Computed values

rev-vdW-DF2 gives GeS2 (space group P63/mmc) a formation enthalpy of 0.0 eV per atom. Measurements on GeS2 (P21/c) find a formation enthalpy of -125 kJ/mol (at 298 K, by fluorine bomb calorimetry).

DFT (r2SCAN) gives Ce2CuO4 (space group I4/mmm) a V/N of 13 A^3/atom.